Formula & Space group & System & Theory & Remark & Result & experimental value \\
\hline
TaZrC$_2$ & R$\bar{3}$m & ε = +2.4% along [0001], all other strain components zero & r²SCAN+rVV10 & - & average DOS within approximately ±0.2 eV of the Fermi level 0.272 states/eV per atom; mean carrier speed at the Fermi energy 7.702 10⁵ m/s & - \\
MoCrN$_2$ & P$\bar{6}$m2 & - & DFT-PBEsol & not the ground state & volume per atom 9 Å³/atom & - \\
tantalum mononitride (TaN) & P6$_3$/mmc & - & DFT-PBEsol & - & lowest zone-centre optic mode frequency (negative when imaginary) 105.8 cm^-1 & - \\
PrPd2Sb2 & I4/mmm & - & MACE-MPA-0 (machine-learned potential) & - & bulk modulus 80 GPa & - \\
Al$_2$GaN$_3$ & P3m1 & P3m1 configuration, 33% heteroatomic pairs & PBE+D3(BJ) & doubtful: it includes the strain energy of another functional's geometry & formation energy -1.3 eV/atom & - \\
Ni$_8$PtMn$_3$ & C2/m & - & MACE-MPA-0 (machine-learned potential) & - & volume per atom 12 Å³/atom & - \\
Hg$_4$Cd$_4$S$_7$Se & Pm & +0.5% biaxial strain parallel to (001) & Stillinger-Weber (force field) & - & volume per atom 25 Å³/atom & - \\
VTaSe$_5$ & Pm & - & DFT-PBE & - & density 4.508 g/cm3; mean nearest-neighbour distance 2.351 Å; unit-cell parameter a 7.187 Å; lattice parameter b 4.031 Å; unit-cell edge length c 7.989 Å; conventional unit-cell parameter β 94.15 deg & - \\
hcp magnesium metal & P6$_3$/mmc & -1% biaxial strain parallel to (0001) & PET-OMAD-S (machine-learned potential) & - & volume per atom 22 Å³/atom & unstrained Mg (P63/mmc): volume = 23.79 Å³/atom (diffraction) \\
Hg$_4$S$_2$TeSe & P$\bar{4}$m2 & +1.2% biaxial strain parallel to (110) & Stillinger-Weber (force field) & - & volume per atom 28 Å³/atom & - \\
Ba2SnTiO6 & Fm-3m & - & PBE+U & doubtful: it includes the strain energy of another functional's geometry & energy difference ΔE with respect to the P4/mmm phase -16.01 meV per atom & - \\
FeLi$_2$Te$_2$ & P$\bar{4}$m2 & - & PET-OMat-S (machine-learned potential) & not the ground state & elastic stiffness c44 8.95 GPa; Poisson's ratio (Hill) 0.296; aggregate compressional wave velocity V$_P$ 3.100 km s⁻¹; transverse sound velocity v$_t$ of the polycrystalline aggregate 1.667 km s⁻¹; elastic-constant Debye temperature T$_D$ 187.4 K & - \\